Calculated properties

PBEsol run on GaAl2PSb2 [Cm], Se on the P site, substitution level 1/6 finished: theoretical maximum gap around the Fermi energy = 0.646 eV, theoretical ε(lowest unoccupied) − ε(highest occupied) = 0.000 eV
DD-RSH-CAM run on delafossite ScCuO2 [R-3m], Al substituting for Sc, 1 in 7 finished: theoretical maximum gap around the Fermi energy = 4.686 eV, theoretical ε(lowest unoccupied) − ε(highest occupied) = 4.686 eV [observed: undoped ScCuO2 (3-layer polytype, R-3m): optical gap 3.88 eV (powder, UV-vis absorption spectra)]
PBEsol run on LiBa2AlS4 [P21/m], Br on the S site (site 1 of 3), substitution level 1/16 finished: theoretical maximum gap around the Fermi energy = 2.112 eV, theoretical ε(lowest unoccupied) − ε(highest occupied) = 0.000 eV
PBEsol run on Al3As2Sb [Pmn21], Zn on the Al site (next to 4 As), 8.33% Zn substitution finished: theoretical maximum gap around the Fermi energy = 0.627 eV, theoretical ε(lowest unoccupied) − ε(highest occupied) = 0.000 eV
HSE06 run on Ga3B3NAs5 [P2], Se on the As site (site 1 of 3), substitution level 1/10 finished: theoretical maximum gap around the Fermi energy = 0.288 eV, theoretical ε(lowest unoccupied) − ε(highest occupied) = 0.000 eV
LDA run on Sc3In2GaN6 [Pm], Cd on the Sc site (site 3 of 3), substitution level 1/12 finished: theoretical maximum gap around the Fermi energy = 0.935 eV, theoretical ε(lowest unoccupied) − ε(highest occupied) = 0.000 eV
HSE06 run on stannite-type Cu2HgSiTe4 finished: theoretical maximum gap around the Fermi energy = 0.938 eV, theoretical ε(lowest unoccupied) − ε(highest occupied) = 0.938 eV
LDA run on HfTi2GeO8 [Pm], neutral O vacancy defect (site 7 of 8), periodic cell with 24 atoms finished: theoretical maximum gap around the Fermi energy = 2.711 eV, theoretical ε(lowest unoccupied) − ε(highest occupied) = 0.300 eV
HSE06 run on In2GaPAs2 [P1], S substituting for P, 1 in 6 finished: theoretical maximum gap around the Fermi energy = 0.714 eV, theoretical ε(lowest unoccupied) − ε(highest occupied) = 0.000 eV
TM run on orthorhombic CdP2, B on the P site (site 2 of 2), substitution level 1/16 finished: theoretical maximum gap around the Fermi energy = 0.468 eV, theoretical ε(lowest unoccupied) − ε(highest occupied) = 0.468 eV [observed: undoped CdP2 (phase not stated): band gap 2.02 eV]
HSE06 run on KAcCl4 [P4/mmm], Ba on the K site, substitution level 1/4 finished: theoretical maximum gap around the Fermi energy = 5.894 eV, theoretical ε(lowest unoccupied) − ε(highest occupied) = 0.000 eV
HSE06 run on SrCO3 [Imm2], neutral O vacancy (4-fold site), 30-atom cell finished: theoretical maximum gap around the Fermi energy = 4.488 eV, theoretical ε(lowest unoccupied) − ε(highest occupied) = 4.488 eV
RS-DDH run on Rb2Te5 [C2/m] finished: theoretical maximum gap around the Fermi energy = 0.958 eV, theoretical ε(lowest unoccupied) − ε(highest occupied) = 0.958 eV
HSE06 run on YSeF [P4/nmm] finished: theoretical maximum gap around the Fermi energy = 1.888 eV, theoretical ε(lowest unoccupied) − ε(highest occupied) = 1.888 eV
HSE06 run on Ag6CdBi17S30 [Cm] finished: theoretical maximum gap around the Fermi energy = 1.160 eV, theoretical ε(lowest unoccupied) − ε(highest occupied) = 0.000 eV
LDA run on Al2Se3 [P3m1] finished: theoretical maximum gap around the Fermi energy = 1.300 eV, theoretical ε(lowest unoccupied) − ε(highest occupied) = 1.300 eV [observed: Al2Se3 (defect wurtzite, P63mc): band gap 3.1 eV (300 K)]